First-principles data

Task: estimate the PBEsol result for a nanosheet of Bi₄S₃Se₃.
Answer: electron affinity χ 5.34 eV

Task: estimate the MACE-MPA-0 (machine-learned potential) result for Mg₅HgO₆ (space group #10).
Answer: volume per atom 10.5 Å^3/atom

Q: What does PBE+D3(BJ) give for GeSiO₄ (space group #12) (remark: doubtful: it includes the strain energy of another functional's geometry)?
A: The formation energy from the elements is -2.19 eV per atom.

Q: What does PBE give for CdMg₃S₄ (space group #156)?
A: The formation energy from the elements is -1.22 eV per atom.

Q: What does PBE give for CsScMo₂O₈ (space group #164) (uniaxial strain ∥ [1-100]: +1%, transverse dimensions constant)?
A: The mean nearest-neighbour distance is 1.933 angstrom, the minimum first-shell distance around Sc is 2.107 angstrom and the largest Sc–ligand distance in the first coordination shell is 2.113 angstrom.

Task: estimate the PBE result for InScN₂ (space group #156) (ordered P3m1 structure with 12% unlike-atom pairs) (remark: doubtful: it includes the strain energy of another functional's geometry).
Answer: energy relative to the P3m1 ordering with 25% unlike pairs -12.94 meV atom⁻¹

Q: What does LDA give for P₂OSe₂ (space group #129) (with the lattice vectors of As₂OSe₂) (remark: doubtful)?
A: The near-Fermi-level density of states (DOS, window half-width ≈ 0.2 eV) is 0.092 states/eV per atom.

Task: estimate the LDA result for Ge2N2O (space group Cmc21).
Answer: orientationally averaged effective hole mass (harmonic average) 1.786 m_0

Task: estimate the PBEsol result for ThSbS (space group #129).
Answer: formation energy from the elements -1.41 eV per atom

Task: estimate the GLLB-SC result for a nanosheet of As₂Se₃ (-1.2% uniaxial strain along the shortest lattice vector).
Answer: theoretical minimum vertical band gap 1.521 eV

Q: What does LDA give for BiInTa₂Se₈ (space group #3) (remark: doubtful: it includes the strain energy of another functional's geometry)?
A: The formation energy from the elements is -0.51 eV per atom.

Task: estimate the PBE result for FeGeSi (space group #46) (↑↓↑↓ spin stacking of (100) planes).
Answer: max. atomic spin moment ms 0.003 Bohr magnetons

Q: What does GW (G₀W₀@PBE) give for KNaLi₂Se₂ (space group #99)?
A: The theoretical E_gap is 3.65 eV.

Q: What does WC give for γ-TiCu (space group #129) (uniaxial strain ε = -1.5% along [110])?
A: The near-Fermi-level density of states (DOS, window half-width ≈ 0.2 eV) is 0.616 states/eV per atom and the mean carrier speed at the Fermi energy is 3.882 10⁵ m/s.

Task: estimate the PBE+D3(BJ) result for WSe₃ (space group #130).
Answer: volume per atom 27.9 Å^3/atom

Task: estimate the PBEsol result for Sc₂GaN₃ (space group #164).
Answer: theoretical minimum vertical band gap 1.958 eV

Q: What does PET-OMat-S (machine-learned potential) give for In₂GaAsSb₂ (space group #31) (uniaxial strain ε = -1.2% along [100])?
A: The volume per atom is 31.7 Å^3/atom.

Q: What does LDA give for Y₂Ti₂O₃S₃ (space group #115) (at 7.5 GPa)?
A: The magnetic moment is 0.00 Bohr magnetons per atom.

Q: What does r2SCAN+D3(BJ) give for W₄Se₃Te₅ (space group #6) ((001) biaxial strain, ε = +1%)?
A: The near-Fermi-level density of states (DOS, window half-width ≈ 0.4 eV) is 0.225 states/eV per atom, the strain energy is 2.909 meV atom⁻¹ and the mean in-plane stress (negative in compression) is 1.907 GPa.

Task: estimate the LDA result for Tl2Au2SnS4 (space group Ibam) (remark: doubtful: it includes the strain energy of another functional's geometry).
Answer: formation energy from the elements -0.26 eV per atom

Task: estimate the r2SCAN result for cubic ScN ((001) biaxial strain, ε = -3%).
Answer: volume per atom 11.0 Å^3/atom
When unstrained ScN (Fm-3m) is measured, the volume is 10.94 Å³/atom (diffraction).

Task: estimate the r2SCAN result for Ir₄Cd (space group #166) ((0001) biaxial strain, ε = +0.75%).
Answer: volume per atom 15.3 Å^3/atom

Q: What does r2SCAN give for Si₃GeN₄SeO (space group #1)?
A: The theoretical E_gap is 4.20 eV.

Task: estimate the PBE result for WSiC₂ (space group #156) (+2.25% shear, axes [11-20] and [0001]).
Answer: near-Fermi-level density of states (DOS, window half-width ≈ 0.4 eV) 0.325 states/eV per atom

Task: estimate the PBE result for a sheet of TiSTe (+2% biaxial strain in its plane) (remark: doubtful).
Answer: work function 4.95 eV

Task: estimate the rigid-ion Morse (force field) result for TiGe₃O₈ (space group #12).
Answer: volume per atom 9.7 Å^3/atom

Task: estimate the r2SCAN result for cubic BAs.
Answer: formation energy from the elements -0.11 eV per atom

Q: What does LDA give for Ga₆NP₅ (space group #21)?
A: The orientationally averaged effective hole mass (harmonic average) is 0.187 m_0.

Q: What does LDA give for nitratine (NaNO₃) (remark: doubtful)?
A: The orientationally averaged effective hole mass (harmonic average) is 6.600 m_0.

Task: estimate the WC result for PtPdSi (space group #119) (with the lattice vectors of PtNiSi).
Answer: near-Fermi-level density of states (DOS, window half-width ≈ 0.2 eV) 0.389 states/eV per atom and mean carrier speed at the Fermi energy 7.000 10⁵ m/s

Q: What does PW91 give for rock-salt AgF (space group #225) (remark: doubtful)?
A: The near-Fermi-level density of states (DOS, window half-width ≈ 0.2 eV) is 0.149 states/eV per atom.

Q: What does PBE give for AlB3N4 (space group P3m1) (+2% biaxial strain in the (11-20) plane)?
A: The orientationally averaged effective hole mass (harmonic average) is 0.935 m_0, the strain energy is 12.28 meV atom⁻¹ and the mean in-plane stress (negative in compression) is 14.23 GPa.